Simulation summary

Calculations on monoclinic Fe₂O₄Sr in P2₁ with r2SCAN+U yield a bulk elastic modulus of 62 GPa.

Calculations on monoclinic Sb₃ScTe₆ in C2/c with r2SCAN+rVV10 yield a formation energy from the elements of -0.4 eV atom⁻¹.

Calculations on LaAl3O6 in C2/c with r2SCAN+rVV10 yield a volume of 11 Å³ per atom.

With r2SCAN+U+rVV10, we obtain for monoclinic BiNi₂O₆Ti in P2₁ a formation energy from the elements of -1.8 eV atom⁻¹.

With DFT-HSE06, we obtain for CoO₃Sc perovskite a theoretical band gap of 3.4 eV.

Calculations on orthorhombic Co₂FePd₂Rh in Amm2 with DFT-r2SCAN yield a formation energy from the elements of 0.0 eV atom⁻¹.

With r2SCAN+rVV10, we obtain for the (10-10) surface of LiV3Te4 in P63/mmc a workfunction of 3.8 eV.

With DFT-r2SCAN, we obtain for monoclinic LaO₅ScSr₂ in C2/c a formation energy from the elements of -3.4 eV atom⁻¹.

Experimentally, TeO2 (P43212) has a formation enthalpy of -322.7 kJ/mol, or -1.115 eV/atom (298.15 K). Calculations on orthorhombic tellurium(IV) oxide (TeO₂) in Pnma with r2SCAN+D4 yield a formation energy from the elements of -1.0 eV atom⁻¹.

With r2SCAN+rVV10, we obtain for orthorhombic Fr₂HSb in Cmcm a G of 8 GPa and an E-modulus of 21 GPa.

With DFT-r2SCAN, we obtain for NiTh3N2 in Cmcm a formation energy from the elements of -1.2 eV atom⁻¹.

With DFT-r2SCAN, we obtain for cubic Ba₂O₆RuTa in Fm3̄m a net spin moment of 0.1 μB/atom.